{"compound": "ThSiS", "space_group": "No. 139", "system": "arsenic atom occupying a silicon lattice site, substituted fraction x = 1/10", "method": "DFT-r2SCAN", "lattice constant a [Å]": 3.925, "lattice constant c [Å]": 17.13, "mean distance from the doped site to its 8 nearest neighbours [Å]": 2.975, "change in volume per atom [%]": 0.201}
{"compound": "FeMoSi2 (100) surface", "space_group": "No. 4", "system": "9.3 Å slab", "method": "DFT-PBEsol", "mean distance to the nearest neighbour [Å]": 2.343, "distance between the film's outermost nuclei [Å]": 8.142, "shortest distance between two atoms [Å]": 2.253}
{"compound": "Sn2GeSeTe2", "space_group": "P3m1", "system": "(11-20) surface, 6.5 Å film", "method": "DFT-PBE", "electron affinity [eV]": 4.16}
{"compound": "Mg2Zn3CdSSe5", "space_group": "No. 156", "method": "r2SCAN+rVV10", "volume [Å³ per atom]": 24.0}
{"compound": "GaAlO3", "space_group": "No. 1", "method": "DFT-PBE", "lattice constant a [Å]": 3.011, "lattice constant b [Å]": 5.793, "lattice constant c [Å]": 6.276}
{"compound": "sinoite (Si2N2O)", "system": "(010) facet, 8.2 Å slab", "method": "DFT (LDA)", "calculated band gap [eV]": 2.97}
{"compound": "ordered W0.5Mo0.5Se0.75Te1.25", "space_group": "No. 6", "system": "antimony atom occupying a tellurium lattice site (site 3 of 5), 10% Sb doping", "method": "r2SCAN+D3(BJ)", "density of states within about 0.4 eV of the Fermi level [states/eV per atom]": 0.310}
{"compound": "TiSi", "space_group": "Cmmm", "system": "neutral Si-on-Ti antisite, 32-atom cell, Si-rich", "method": "PET-OMat-S (machine-learned potential)", "defect formation energy [eV]": 0.22}
{"compound": "Cs2PbGeI6", "space_group": "Pmc21", "method": "DFT (LDA)", "energy of formation [eV per atom]": -1.24}
{"compound": "Cd2ZnS2Se", "space_group": "I-4m2", "system": "(100) surface, 8.1 Å film", "method": "HSE06@PBE", "calculated smallest direct gap [eV]": 2.436}
{"compound": "2H-GaAs (11-20) surface", "system": "4.0 Å slab", "method": "HSE06@PBE", "calculated band gap [eV]": 2.41, "lab value": "bulk GaAs (sphalerite, F-43m): band gap = 1.43 eV (at Γ)"}
{"compound": "rock-salt PbTe (001) surface", "space_group": "No. 225", "system": "12.9 Å slab", "method": "DFT-PBEsol", "electron affinity [eV]": 3.60, "lab value": "PbTe (Fm-3m): electron affinity = 4.6 eV (photoemission)"}
{"compound": "ordered Sn0.5Si0.5O2", "space_group": "No. 30", "method": "rigid-ion Morse (force field)", "bulk modulus [GPa]": 176}
{"compound": "HfTi3N4", "space_group": "P4/mmm", "system": "(110) surface, 6.5 Å film", "method": "DFT-PBE", "calculated band gap [eV]": 0.00}
{"compound": "Bi2Sb2S3Te3", "space_group": "Cm", "method": "DFT (LDA)", "hole mass (harmonic mean over directions) [m_e]": 0.188}
{"compound": "NbVO4", "space_group": "No. 22", "method": "DFT-PBEsol", "remark": "doubtful: it includes the strain energy of another functional's geometry", "energy of mixing from NbO2 and VO2 in the I41/amd structure [meV/atom]": -22.52}